DFT results

* C40 VSi$_{2}$: PBEsol crystal density 4.77 g/cm3, formation energy with respect to competing phases -208 meV/atom, electronic DOS g(E$_{F}$) 0.70 per eV per atom; vs lab value: density = 4.63 g/cm³ (C40)
* BN (#194), (0001) slab: r2SCAN+rVV10 ionization potential 5.75 eV
* BaHfBi (#139): r2SCAN+rVV10 (remark: the magnetic order is undecided) magnetic moment 0.00 μB/atom
* Cd$_{2}$SiS$_{4}$ (#62): r2SCAN+rVV10 heat of formation -0.78 eV per atom
* Pd$_{2}$PtB (#62): r2SCAN crystal density 12.69 g/cm3, formation energy with respect to competing phases 62 meV/atom, cohesive energy per atom 5.25 eV per atom, electronic DOS g(E$_{F}$) 0.32 per eV per atom
* BaPaN$_{2}$ (#227): r2SCAN+rVV10 volume 17.7 Å^3/atom
* TiNiAl (#74): r2SCAN bulk modulus K 152 GPa
* PbGe$_{24}$Si$_{11}$O$_{72}$ (#3), compare: mixture: LDA against the same mixture relaxed again LDA energy relative to the mixture of competing phases 152 meV/atom
* MgF2 (Pnma): r2SCAN+rVV10 heat of formation -3.78 eV per atom; vs lab value: MgF2 (P42/mnm): formation enthalpy = -1124 kJ/mol, or -3.883 eV/atom (quoted CODATA key value)
* BaRh$_{5}$Sb$_{3}$ (#63): r2SCAN+rVV10 bulk modulus K 133 GPa
* YBiAl2O6 (R3): r2SCAN volume 10.5 Å^3/atom
* MgIn$_{2}$Sb$_{2}$Te (#36), point defect H$_{i}$: the study of a defect (r2SCAN+rVV10, against HSE06's band edges) ΔH$_{f}$ of the defect at E$_{F}$ = E$_{VBM}$ + E$_{g}$/2 in its most favorable growth limit 1.70 eV
* VP$_{2}$O$_{7}$ (#15): r2SCAN bulk modulus K 33 GPa
* sulvanite-type Cu$_{3}$TaSe$_{4}$, point defect Hf$_{Ta}$: r2SCAN, against HSE06's band edges dopant acceptor ionization energy E$_{A}$ − E$_{V}$ 0.07 eV, deepest defect level measured from the nearest band edge 0.07 eV
* Ca2Eu(BO3)2 (C2/c): r2SCAN volume 12.2 Å^3/atom
* In$_{3}$GaN$_{4}$ (#121), start: HSE06: GW (G₀W₀@HSE06) computed bandgap energy 1.36 eV
* LiFeSiO$_{4}$ (#62), (121) slab: r2SCAN specific surface energy 1.14 J/m2
* BeRh2O4 (Pnma), (111) surface: r2SCAN (remark: may be polar) specific surface energy 2.00 J/m2
* Y$_{3}$Ge$_{8}$ (#71), (010) slab: r2SCAN specific surface energy 0.75 J/m2
* Ni$_{11}$Ge$_{3}$Se$_{2}$ (#139): r2SCAN+rVV10 volume 12.6 Å^3/atom
* HfTiB$_{4}$ (#191): r2SCAN magnetic moment 0.00 μB/atom
* Ag2Al2O5 (C2/m): r2SCAN magnetic moment 0.00 μB/atom
* LiBaAl$_{3}$N$_{4}$ (#2): HSE06 computed direct gap E$_{g}$^dir 3.78 eV
* GaAl$_{3}$O$_{6}$ (#44): HSE06 heat of formation -2.84 eV per atom
* Sc$_{2}$Cr$_{3}$O$_{12}$ (#2): HSE06 computed bandgap energy 3.74 eV
* PrBi$_{8}$Fe$_{7}$(BO$_{3}$)$_{16}$ (#146): r2SCAN+U (remark: 4f moments left out) maximum local magnetic moment 4.07 Bohr magnetons, μ_0M_s 0.07 T, E(lowest non-FM order) − E(FM) -7 meV per magnetic atom
* PbSn3Nb4O12F4 (P1): r2SCAN+rVV10 magnetic moment 0.00 μB/atom
* Ba12MoSn4P10Cl (P1): r2SCAN+rVV10 maximum local magnetic moment 2.86 Bohr magnetons, μ_0M_s 0.00 T, E(lowest non-FM order) − E(FM) -2 meV per magnetic atom
* Ba$_{3}$VO$_{5}$ (#123): r2SCAN crystal density 6.07 g/cm3, formation energy with respect to competing phases 39 meV/atom, cohesive energy per atom 5.69 eV per atom
* Cd$_{14}$SnTe$_{16}$ (#121), (112) slab: r2SCAN+rVV10 specific surface energy 0.38 J/m2
* LiTlSe$_{2}$ (#122): r2SCAN computed bandgap energy 1.18 eV
* Pd3TeO6 (Ia-3): r2SCAN shear modulus 48 GPa, Young's modulus 132 GPa